Formula; Symmetry; Case; Theory; Remark; Result; measured
AlIn₃PAs₃; Pmm2; P = 2 GPa; r2SCAN+SOC; -; calculated band gap Eg 0.9 eV; -
CoCaOS; Cmc2₁; +4.5% [010]/[100] shear strain; vdW-DF-cx; -; max. atomic spin moment ms 2.087 μB; unstrained CoCaOS (P63mc): ordered moment 2.72 μB (for Co, 8 K, neutron powder diffraction)
Nb₃TaC₂P₂; P3m1; -; r2SCAN+SOC; -; N(E) within ~0.2 eV of EF 0.327 states/eV per atom; -
AgMoZr₂; P4/mmm; -; HSE06 hybrid DFT; -; "N(E) within ~0.2 eV of EF 0.657 states/eV per atom; average Fermi velocity 4.509 10⁵ m/s"; -
VScO₄; I4₁/amd; same cell size and shape as DyVO₄; GGA-PBEsol; -; "nearest-neighbor distance averaged over all atoms 1.822 Å; ⟨d⟩ from the Sc site to its 8 NNs 2.339 Å"; -
BiIn3Se6; Pm; -; r2SCAN+D3(BJ)+SOC; doubtful; hole effective mass mh* harmonically averaged over directions 0.564 m0; -
Hg₂CdZn₃Se₄Te₂; Cm; -; GGA-PBEsol; -; heat of formation -0.4 eV atom⁻¹; -
B4AsSb3; I-42m; -; PBEsol+D3; -; heat of formation 0.3 eV atom⁻¹; -
Al₃B₂As₅; Imm2; -; r2SCAN+rVV10; -; mean atomic volume 19 Å³ per atom; -
rammelsbergite (NiAs₂); -; -; TM; -; mean atomic volume 16 Å³ per atom; volume 16.29 Å³/atom (diffraction)
TiSiC₂; P3m1; P = 12 GPa; HSE06 hybrid DFT; -; calculated band gap Eg 1.6 eV; -
ScY₂Ag; P4/mmm; -; HSE06 hybrid DFT; -; softest optical mode frequency at q = 0 (negative if unstable) 81.17 cm⁻¹; -
AlCoVLi; F-43m; under biaxial strain of -1.2% in the (001) plane; vdW-DF-cx; -; softest optical mode frequency at q = 0 (negative if unstable) 240.2 cm⁻¹; -
NbTi5C6; P-3m1; +1.5% uniaxial strain along [0001]; GFN1-xTB (tight binding); -; mean atomic volume 9 Å³ per atom; -
Zn₂CdMgO₄; I-42m; -; PET-MAD-S 1.6+D3(BJ) (machine-learned potential); -; "softest optical mode frequency at q = 0 (negative if unstable) 115.9 cm⁻¹; average lattice thermal conductivity at 300 K 16.22 W/m·K; κL (⊥ c, 300 K) 17.43 W/m·K; phonon thermal conductivity along the c-axis at 300 K 13.79 W/m·K; average lattice thermal conductivity of the isotopically pure crystal at 300 K 17.09 W/m·K"; -
VBi₂SbO₈; I-4; -; HSE06 hybrid DFT; doubtful: it includes the strain energy of another functional's geometry; enthalpy of mixing ΔH_mix from the I41/a end members BiVO₄ and BiSbO₄ 12.22 meV atom⁻¹; -
WSc₂C₂; C2/c; -; HSE06 hybrid DFT; -; heat of formation -0.6 eV atom⁻¹; -
Hg₄BeSSe₄; R3m; -; PET-OMat-S (machine-learned potential); without LO-TO splitting; maximum zone-center phonon frequency (no LO-TO splitting) 510 cm⁻¹; -
CuAuSr₂As₂; P-6m2; -; HSE06 hybrid DFT; without LO-TO splitting; maximum zone-center phonon frequency (no LO-TO splitting) 177 cm⁻¹; -
AlCu₂AgO₄; I-42m; -; r2SCAN+rVV10; -; heat of formation -1.3 eV atom⁻¹; -
L12 CrPd3; Pm-3m; +2.25% shear strain between [110] and [001]; PBEsol+DMFT; not the ground state; calculated band gap Eg 0.0 eV; -
CsNa4CuO2Se; P4/mmm; -; mBEEF; -; calculated band gap Eg 1.7 eV; -
Co₅Ni; P2/m; -; HSE06 hybrid DFT; -; calculated band gap Eg 0.0 eV; -
CTiV; P-3m1; 2/2 superlattice; PET-MAD-S 1.6 (machine-learned potential); -; "arithmetic mean of the Voigt and Reuss shear moduli 59.52 GPa; Young's modulus (Voigt–Reuss–Hill average) 158.9 GPa; elastic stiffness coefficient c11 353.9 GPa; elastic stiffness coefficient c12 66.91 GPa; elastic stiffness coefficient c13 60.32 GPa; elastic stiffness coefficient c33 357.8 GPa"; -
CuZnSr₄O₆; C2/m; -; TASK; -; magnetization M 0.1 Bohr magnetons per atom; -
Ba₂NF; R-3m; under biaxial strain of +2.4% in the (0001) plane; r2SCAN+D4; without LO-TO splitting; maximum zone-center phonon frequency (no LO-TO splitting) 369 cm⁻¹; -
IrRu₅MoW; Amm2; -; SevenNet-0 (machine-learned potential); -; softest optical mode frequency at q = 0 (negative if unstable) 53.96 cm⁻¹; -
CuLuSrS₃; Cmcm; -; GGA-PBEsol; -; heat of formation -1.7 eV atom⁻¹; -
CuRu₃V₂; P4/mmm; -; OFR2; -; heat of formation -0.2 eV atom⁻¹; -
Zn₆S₃Se₂Te; P3m1; -; GGA-PBEsol; without LO-TO splitting; maximum zone-center phonon frequency (no LO-TO splitting) 327 cm⁻¹; -
Cu₂MgSiTe₄; I-42m; -; GGA-PBEsol; -; "hole effective mass mh* harmonically averaged over directions 0.199 m0; arithmetic mean of the Voigt and Reuss shear moduli 20.62 GPa; Young's modulus (Voigt–Reuss–Hill average) 54.89 GPa; elastic stiffness coefficient c11 72.66 GPa; elastic stiffness coefficient c12 47.33 GPa"; -
Cd3HgSSeTe2; Cm; -; r2SCAN meta-GGA; -; conduction-band effective mass 0.06 m0; -